First-principles data

Compound & Space group & System & lab value & Method & Remark & Result \\
\hline
ordered Zn0.5Hg0.5S & Cm & - & - & GLLB-SC & - & electron effective mass 0.13 mₑ \\
NiCo2Fe3 & Cmmm & - & - & EAM (force field) & doubtful: it relaxed to a cell whose proportions differ from the given one's by over 8% & lowest optical phonon frequency at Γ (imaginary shown as negative) 62.59 1/cm \\
Ag3Ge & P-6m2 & (11-20) face, 5.7 Å film & - & PBE & doubtful: it includes the strain energy of another functional's geometry & surface energy σ 0.83 J m⁻² \\
Cd4ZnTe5 & Imm2 & - & Cd4ZnTe5 (alloy, F-43m): band gap = 1.57 eV (300 K, optical transmission cut-on) & PBE0@PBE & - & calculated band gap E_g 1.96 eV \\
BiSbTe3 & P1 & - & - & PBE+D3(BJ) & - & lattice parameter along the a axis 4.327 Å; b lattice parameter 10.33 Å; c 11.46 Å \\
LiBGeO4 & I-4 & (100) face, 9.0 Å film & - & PBE & - & ionisation energy 7.20 eV \\
AgTiGe & P-62m & (10-10) surface, 5.8 Å film & - & PBE & - & work function 3.85 eV \\
Pb2Cs2IBr5 & I4/mmm & - & - & PET-OMAD-S+D3(BJ) (machine-learned potential) & - & formation energy per atom -1.44 eV atom⁻¹ \\
ordered MoSi0.5Ge0.5 & P2_1 & - & - & PBEsol & doubtful: it includes the strain energy of another functional's geometry & formation energy per atom -0.20 eV atom⁻¹ \\
InAlO3 & P6_3/mmc & - & - & HSE06@PBE & - & calculated band gap E_g 4.00 eV \\
Ti2PbBaO6 & I4mm & F substituting for O (next to 2 Ti), 1 in 24 & - & PBEsol & - & energy of substitution -0.36 eV \\
InAl2PAs2 & Cm & (010) surface, 8.1 Å film & - & SevenNet-0+D3(BJ) (machine-learned potential) & - & surface energy σ 0.82 J m⁻² \\